Simulation summary

With DFT (r2SCAN), we obtain for Zn$_2$In(BO$_3$)I$_2$ (R3, #146) a volume of 25.4 Å³/atom. With DFT (PBEsol), we obtain for Li$_{15}$Mg$_6$Cu$_{15}$Sb$_4$ (P$\bar{3}$m1, #164) (wavelength: 555, thickness: 10) a lowest plasma energy ħω_p over all polarisations of 0.42 eV and a ratio of the second-largest to the largest principal plasma energy of 1. Calculations on layered LiRhO2 (R-3m) (temperature: 300) with Boltzmann equation in PET-MAD (on a structure that the potential relaxed and DFT didn't) yield a Λ$_{50}$ at 300 K (phonon BTE, MLIP) of 6.8 nm. Calculations on Cs$_2$LiAlCl$_6$ (Fm$\bar{3}$m, #225) with DFT (PBEsol) yield a static dielectric constant of 16.3. Calculations on L12 Zr$_3$In with DFT (PBE) yield a volume of 22.4 Å³/atom. Experimentally, it has a volume of 22.18 Å³/atom (diffraction). Calculations on Zn4KAsP2 (R-3m, No. 166) with r²SCAN, averaged at 300 K yield a direction-averaged hole mass of 0.53 m₀. With r²SCAN+rVV10, we obtain for PdGeSe (P2$_1$3, #198) a crystallographic density D$_x$ of 7.72 g cm⁻³, a formation energy ΔE$_{cp}$ relative to the most competing phases of 28 meV atom⁻¹ and an E$_{coh}$ of 4.16 eV/atom. With hybrid DFT (HSE06), we obtain for lithium hydrogen fluoride (R$\bar{3}$m, #166) a theoretical electronic band gap of 10.41 eV. Calculations on Mg3P2 (P-3m1) with r²SCAN with independent particles and HSE06's gap, where absorption reaches 1 per μm (remark: by direct transitions alone, 1.13 eV above the indirect gap) yield a photon energy at which the absorption coefficient reaches 1 μm⁻¹ of 2.99 eV. Calculations on KBeP (P63/mmc) with HSE06, of the electrons alone, at long wavelengths yield an optical birefringence of 0.504 and a refractive index of 2.357. Calculations on TlTaO$_3$ (Pm$\bar{3}$m, #221) with r²SCAN+rVV10 yield an average electron effective mass of 0.47 m₀. Calculations on Mn$_2$NH (P$\bar{3}$m1, #164) with DFT (r2SCAN) yield a formation energy from the elements of -0.30 eV/atom. Calculations on C15 HfZn2 (Fd-3m) with DFT (r2SCAN) yield a volume of 16.1 Å³/atom. When it is measured, the volume is 16.34 Å³/atom (diffraction). With DFT (PBEsol), we obtain for Sc$_2$OsZn (Fm$\bar{3}$m, #225) a bulk resistivity at room temperature of 15.3 μΩ·cm. Calculations on bismuth(III) chloride (P$\bar{3}$, #147) with r²SCAN+rVV10 yield a net magnetization of 0.00 μB per atom. With DFT (PBE), we obtain for Tl$_3$SbS$_3$ (R3m, #160) a net magnetization of 0.00 μB per atom.